{"formula": "Mo3Te4", "sg": "R-3", "xc": "r2SCAN0", "volume [Å³/atom]": 26, "experiment": "volume = 24.94 Å³/atom (293 K, diffraction)"}
{"formula": "indium antimonide", "sg": "Cmcm, no. 63", "case": "under an applied pressure of 2 GPa", "xc": "r2SCAN meta-GGA", "volume [Å³/atom]": 27, "experiment": "InSb (F-43m) at ambient pressure: volume = 33.98 Å³/atom (diffraction)"}